Within DFT (PBEsol), AlGa3Sc2N6 (100) (C2/m) (13.6 Å thick film) is found to have a calculated minimum direct energy gap of 1.048 eV.

InBiS3 (001) (Pnma) (19.5 Å thick film) was studied in hybrid DFT (HSE06), where its calculated minimum direct energy gap equals 2.597 eV. Measurements on InBiS3 (Pnma) find a band gap of 1.3 eV (film, 500 nm, optical absorption).

CdSnO3 (P21/m) was studied in hybrid DFT (HSE06), where its calculated minimum direct energy gap equals 2.490 eV. In experiments on CdSnO3 (Pnma), the band gap is 3.0 eV (powder).

A nanosheet of SbSe2 (C2/m) (4 layers thick) was studied in rVV10, where its calculated minimum direct energy gap equals 0.756 eV.